| formula | symmetry | system | method | result | lab value |
|---|---|---|---|---|---|
| HfSSe | P3m1 | - | PBE+D3(BJ) | lattice constant a 3.660 Å; lattice constant c 5.913 Å | - |
| Ru3HgC | R-3m | - | PBE | lattice constant a 5.805 Å; lattice constant c 7.106 Å; density 12.39 g/cm³; mean distance to the nearest neighbour 2.222 Å; mean distance from C to its 6 nearest neighbours 2.052 Å | - |
| WSSe | P-6m2 | Nb substituting for W (next to 6 S), 1 in 8 | PBE+D3(BJ) | lattice constant a 3.240 Å; lattice constant c 12.32 Å; mean distance from the doped site to its 6 nearest neighbours 2.451 Å; change in volume per atom 0.401 % | - |
| intermetallic Ru4CoNiAl6 | Cmmm | - | PBEsol | lattice constant a 4.115 Å; lattice constant b 12.36 Å; lattice constant c 5.987 Å; density 7.461 g/cm³; mean distance to the nearest neighbour 2.518 Å; shortest distance between two atoms 2.494 Å | - |
| Ge2AlSi13 | P1 | far pair | r2SCAN | lattice constant a 8.689 Å; lattice constant b 8.678 Å; lattice constant c 10.31 Å; shortest distance between the two Al atoms 4.501 Å | - |
| Li2CuW2O8 (lithium copper tungsten oxide) | P-1 | - | PBE | lattice constant a 5.092 Å; lattice constant b 5.475 Å; lattice constant c 5.972 Å; density 6.503 g/cm³; mean distance to the nearest neighbour 1.888 Å; mean distance from Li to its 5 nearest neighbours 2.073 Å | a = 4.962, b = 5.492, c = 5.884 Å (powder XRD, on the paper's own axes) |
| ordered Sn1.5GeSi0.5N4 | Pm | vanadium dopant on a Sn site (site 1 of 3), V doping level: 11.1% | r2SCAN | lattice constant a 8.357 Å; lattice constant b 3.198 Å; lattice constant c 8.391 Å; mean distance from the doped site to its 4 nearest neighbours 1.859 Å; change in volume per atom -1.342 % | - |
| SnGe4STe4 | Cm | - | PBE | lattice constant a 7.688 Å; lattice constant b 4.203 Å; lattice constant c 17.23 Å | - |
| InGaZnO4 (indium gallium zinc oxide) | R3m | - | PBE | lattice constant a 3.354 Å; lattice constant c 26.10 Å; density 6.151 g/cm³; mean distance to the nearest neighbour 2.008 Å; shortest distance between two atoms 1.936 Å | InGaZnO4 (amorphous): density 5.9 g/cm³ (film, X-ray reflectivity) |
| 2H-AlP | - | - | PBE | lattice constant a 3.888 Å; lattice constant c 6.381 Å; density 2.304 g/cm³; mean distance to the nearest neighbour 2.382 Å; shortest distance between two atoms 2.382 Å | AlP (cubic, F-43m): density 2.4 g/cm³ (300 K) |
| ordered Ga0.25Al0.75N | C222 | -2.4% biaxial strain in the (110) plane ({100} of the parent cubic lattice) | PBEsol | lattice constant a 4.306 Å; lattice constant b 4.521 Å; lattice constant c 8.584 Å | - |
| zincblende GaSb | F-43m | Ge dopant on a Ga site (GeGa), 1 out of 16 | PBE | lattice constant a 6.237 Å; mean distance from the doped site to its 4 nearest neighbours 2.740 Å; change in volume per atom 0.910 % | - |
| La2Pt3AuSi4 (lanthanum platinum gold silicide) | Amm2 | - | PBEsol | lattice constant a 6.115 Å; lattice constant b 6.147 Å; lattice constant c 9.896 Å; density 10.47 g/cm³; mean distance to the nearest neighbour 2.591 Å; mean distance from Si to its 4 nearest neighbours 2.435 Å | - |
| SnPtSe4 (tin platinum selenide) | C2/m | - | rev-vdW-DF2 | lattice constant a 13.00 Å; lattice constant b 3.825 Å; lattice constant c 6.600 Å; density 7.310 g/cm³; mean distance to the nearest neighbour 2.574 Å; β of the conventional cell 119.3 ° | - |
| Si4CGe3 | Amm2 | - | PBEsol | lattice constant a 3.715 Å; lattice constant b 7.471 Å; lattice constant c 10.53 Å | - |
| melonite (NiTe2) | - | - | PBEsol | lattice constant a 3.828 Å; lattice constant c 5.151 Å | a = 3.869, c = 5.308 Å (melonite, cadmium iodide type) |
| bcc Fe | - | substitutional Zn dopant (ZnFe), Zn doping level: 3.12% | r2SCAN | lattice constant a 2.864 Å; mean distance from the doped site to its 8 nearest neighbours 2.511 Å; change in volume per atom 0.351 % | - |
| YB6 (yttrium boride) | Pm-3m | Hf dopant on an Y site (HfY), 1 out of 8 | PBE | lattice constant a 4.102 Å; mean distance from the doped site to its 24 nearest neighbours 3.083 Å; change in volume per atom 0.294 % | - |
| CuMnSb | I-4m2 | Cd substituting for Sb, 1 in 8 | PBEsol | lattice constant a 4.241 Å; lattice constant c 5.889 Å; mean distance from the doped site to its 4 nearest neighbours 2.602 Å; change in volume per atom -0.752 % | - |
| ordered InP0.6Sb0.4 | Cm | - | r2SCAN | lattice constant a 14.41 Å; lattice constant b 4.359 Å; lattice constant c 10.68 Å | - |
| SrAu2O4 (strontium gold oxide) | I4_1/a | - | PBEsol | lattice constant a 6.177 Å; lattice constant c 10.15 Å; density 9.357 g/cm³; mean distance to the nearest neighbour 2.085 Å; mean distance from Sr to its 8 nearest neighbours 2.605 Å | a = 6.183, c = 10.17 Å (powder X-ray diffraction) |
| TaMoS4 | P-6m2 | I substituting for S (next to 3 Ta), 1 in 16 | PBE+D3(BJ) | lattice constant a 3.244 Å; lattice constant c 12.33 Å; mean distance from the doped site to its 3 nearest neighbours 2.811 Å; change in volume per atom 3.693 % | - |
| PbSnO2 (lead tin oxide) | Imma | Al dopant on a Sn site (AlSn), Al doping level: 12.5% | rev-vdW-DF2 | lattice constant a 5.511 Å; lattice constant b 5.580 Å; lattice constant c 9.760 Å; mean distance from the doped site to its 4 nearest neighbours 1.838 Å; change in volume per atom -2.604 % | - |
| kesterite Cu2ZnSnS4 | - | vanadium dopant on a Sn site, 1 out of 4 | r2SCAN | lattice constant a 5.377 Å; lattice constant c 10.77 Å; mean distance from the doped site to its 4 nearest neighbours 2.279 Å; change in volume per atom -1.790 % | - |